{"compound": "NaAgSr2Cl6", "space_group": "#146", "method": "r2SCAN+rVV10", "average volume per atom [Å³ per atom]": 27.6}
{"compound": "Fe2Co", "space_group": "#65", "method": "r²SCAN", "average volume per atom [Å³ per atom]": 11.4}
{"compound": "C12H10Br2O3", "space_group": "#2", "method": "r2SCAN+rVV10", "average volume per atom [Å³ per atom]": 10.5}
{"compound": "SrReH9", "space_group": "P63/mmc", "method": "r²SCAN", "average volume per atom [Å³ per atom]": 9.1}
{"compound": "Sr2Pt2Ag", "space_group": "C2/c", "method": "r²SCAN", "average volume per atom [Å³ per atom]": 24.0}
{"compound": "Ba12Pd6Bi", "space_group": "Im-3", "method": "r²SCAN", "average volume per atom [Å³ per atom]": 39.2}
{"compound": "Ho2Re3Si5", "space_group": "P4/mnc", "method": "r²SCAN", "average volume per atom [Å³ per atom]": 16.4}
{"compound": "SrSn3Br8", "space_group": "#166", "method": "r2SCAN+rVV10", "average volume per atom [Å³ per atom]": 34.5}
{"compound": "TiMoS3", "space_group": "#11", "method": "r²SCAN", "average volume per atom [Å³ per atom]": 17.0}
{"compound": "MgSn3Br8", "space_group": "#21", "method": "r2SCAN+rVV10", "average volume per atom [Å³ per atom]": 33.3}
{"compound": "Mg2CoCl6", "space_group": "#162", "method": "r2SCAN+U+rVV10", "average volume per atom [Å³ per atom]": 21.7}
{"compound": "NH4ZrSnF7", "space_group": "#53", "method": "r²SCAN", "average volume per atom [Å³ per atom]": 11.3, "measured": "volume 11.67 Å³/atom (diffraction)"}
{"compound": "ordered MoTe0.5Se0.5S", "space_group": "#156", "method": "r2SCAN+rVV10", "average volume per atom [Å³ per atom]": 20.4}
{"compound": "BaBSe3", "space_group": "#14", "method": "r2SCAN+rVV10", "average volume per atom [Å³ per atom]": 27.0}
{"compound": "C4H8CdCl2N8", "space_group": "#14", "method": "r2SCAN+rVV10", "average volume per atom [Å³ per atom]": 11.3, "measured": "volume 11.85 Å³/atom (298 K, diffraction)"}
{"compound": "Ca2Ir2In3", "space_group": "C2/m", "method": "r²SCAN", "average volume per atom [Å³ per atom]": 22.3}
{"compound": "TiRhSn", "space_group": "#194", "method": "r²SCAN", "average volume per atom [Å³ per atom]": 16.8}
{"compound": "C18H13ClN2O", "space_group": "#2", "method": "r2SCAN+rVV10", "average volume per atom [Å³ per atom]": 10.1}
{"compound": "La4CuIn", "space_group": "#15", "method": "r²SCAN", "average volume per atom [Å³ per atom]": 30.8}
{"compound": "Ti2W2Mn", "space_group": "#139", "method": "r²SCAN", "average volume per atom [Å³ per atom]": 15.5}
{"compound": "MgTcF6", "space_group": "P-31c", "method": "r²SCAN", "average volume per atom [Å³ per atom]": 12.4}
{"compound": "LuCuSn", "space_group": "#194", "method": "r²SCAN", "average volume per atom [Å³ per atom]": 20.5}
{"compound": "Cs2PbCuF6", "space_group": "#139", "method": "r2SCAN+U", "average volume per atom [Å³ per atom]": 18.3}
{"compound": "La4InSbN", "space_group": "#63", "method": "r2SCAN+rVV10", "average volume per atom [Å³ per atom]": 29.7}